DFT results

Q: What does mBEEF give for cubic CuMg3O4 [Pm-3m]?
A: The N(E) within ~0.4 eV of EF is 0.171 states/eV per atom.

Task: estimate the PET-OMat-S (machine-learned potential) result for rhombohedral ordered Ge0.1Si0.9 [R3m].
Answer: ΔHf 0.01 eV/atom

Task: estimate the DFT (r2SCAN) result for epsilon-TaN [P-62m] (under biaxial strain of +1.6% in the (0001) plane).
Answer: volume per atom 11.6 A^3/atom
Experimentally, unstrained TaN (P-62m) has a volume of 11.34 Å³/atom (diffraction).

Q: What does r2SCAN+D3(BJ) give for monoclinic Ga2Te4S [C2/m]?
A: The volume per atom is 29.8 A^3/atom.

Task: estimate the SCAN result for cubic CoSbS [P213].
Answer: theoretical bandgap 0.80 eV
In experiments on CoSbS (Pbca), the band gap is 0.69 eV (polycrystal, Arrhenius slope of the intrinsic resistivity above 700 K).

Q: What does MS-PBEl give for KLa2F7 [Cmmm] (remark: doubtful)?
A: The orientationally averaged effective hole mass (harmonic average) is 3.939 m₀.

Q: What does DFT-PBEsol give for LiAuH2 [R-3m] (-1% uniaxial strain along [11-20]) (remark: without LO-TO splitting)?
A: The highest Γ-point phonon frequency is 2003 cm⁻¹.

Task: estimate the GLLB-SC result for trigonal CdMgSSe [P3m1] (ε_biax = +3% in the (0001) plane, all other strains zero).
Answer: theoretical Eg (direct) 2.503 eV